First-principles data

LaCo2F7 [P2_1/c, monoclinic] | r2SCAN+U | formation energy -3.15 eV atom⁻¹
Sn3NbTe5 [I-4, tetragonal] | r2SCAN+rVV10 (remark: the magnetic order is undecided) | largest atomic magnetic moment 0.19 Bohr magnetons | magnetic polarization J 0.00 T | magnitude of the spin polarization at the Fermi level 0.00 % | E(lowest non-FM order) − E(FM) -1 meV per magnetic atom
Na2MnO4 [Cmcm, orthorhombic] | r2SCAN+U | density 2.91 g/cm³ | E_compound − E_competing phases 63 meV/atom
NbWMn6 [P4/mmm, tetragonal] | r2SCAN (remark: the magnetic order is undecided) | largest atomic magnetic moment 3.78 Bohr magnetons | magnetic polarization J 0.98 T | magnitude of the spin polarization at the Fermi level 2 % | E(lowest non-FM order) − E(FM) -56 meV per magnetic atom
Li6O2(O2) [C2/m, monoclinic] | r2SCAN | density 1.99 g/cm³ | E_compound − E_competing phases 65 meV/atom | cohesive energy (E_coh) 3.82 eV atom⁻¹
Lu2Ta3ReRu8OsSn5 [P1], (130) surface | r2SCAN | surface energy γ 2.13 J/m2
YPSe3 [P6_3/m, hexagonal] | r2SCAN+rVV10 | total magnetic moment per atom 0.00 μ_B/atom
Na2MoTcO6 [Fm-3m, cubic] | r2SCAN+U | formation energy -1.98 eV atom⁻¹
BiPO4 [Cmcm] | HSE06 | theoretical Eg^dir 3.64 eV | theoretical SOC-corrected band gap 2.88 eV [experiment: BiPO4 (P21/c): optical gap = 3.8 eV (from a Tauc plot for an indirect gap, at an unstated temperature, by diffuse reflectance, on a powder)]
Pd3Tl [P6_3/mmc, hexagonal] | LDA | cell volume per atom 15.7 Å³/atom [experiment: Pd3Tl (I4/mmm): volume = 16.11 Å³/atom (diffraction)]
ZnPdScF7 [P-1, triclinic] | r2SCAN | theoretical Eg^dir 1.85 eV
Al2Mo4O9 [P-3, trigonal] | r2SCAN+U | shear modulus 93 GPa | Young's modulus (Y) 243 GPa
Na2WS4 [Fd-3m, cubic] | HSE06 | theoretical Eg^dir 2.62 eV | theoretical SOC-corrected band gap 2.61 eV | density 3.44 g/cm³ | E_compound − E_competing phases 86 meV/atom
Mn2Ni3Ga [C2/m, monoclinic] | r2SCAN | formation energy -0.35 eV atom⁻¹
MnCo3Ga4 [P4/mmm], (104) surface | r2SCAN | workfunction 4.58 eV
MnCu3Al4 [R-3m] | r2SCAN | bulk modulus K 108 GPa
SiO2 [C2/m, monoclinic] | r2SCAN | formation energy -2.83 eV atom⁻¹ [experiment: SiO2 (alpha, P3121): formation enthalpy = -910.94 kJ/mol, or -3.1471 eV/atom (298 K)]
CrTa2O7 [I-4m2, tetragonal], u: 8.5, double counting: following, bands: r2scan, kelvin: 600 | r2SCAN+DMFT at 600 K with U = 8.5 eV, paramagnetic | paramagnetic DMFT band gap 0.0 eV | largest persistent on-site moment along one axis in the paramagnetic DMFT solution 2.02 Bohr magnetons | maximum DMFT instantaneous local moment √⟨m_z²⟩ 2.35 Bohr magnetons
K2Ba3Nb2Re2O13 [Cmcm, orthorhombic] | r2SCAN | density 6.90 g/cm³ | E_compound − E_competing phases 55 meV/atom | cohesive energy (E_coh) 5.90 eV atom⁻¹ | DOS at the Fermi level 0.07 per eV per atom
Rb2AgFeCl6 [I4/m, tetragonal] | r2SCAN+U+rVV10 | theoretical Eg^dir 1.16 eV
Nb4MoN3 [I4mm, tetragonal] | r2SCAN | density 8.56 g/cm³ | E_compound − E_competing phases 122 meV/atom | cohesive energy (E_coh) 6.66 eV atom⁻¹ | DOS at the Fermi level 0.29 per eV per atom
ZnWO3 [C2/m] | r2SCAN+U | shear modulus 46 GPa | Young's modulus (Y) 127 GPa
ScCoNi3As4 [R3m, rhombohedral] | r2SCAN+rVV10 | formation energy -0.51 eV atom⁻¹
YNiCoO4 [P-1, triclinic] | r2SCAN+U | largest atomic magnetic moment 2.98 Bohr magnetons | magnetic polarization J 0.15 T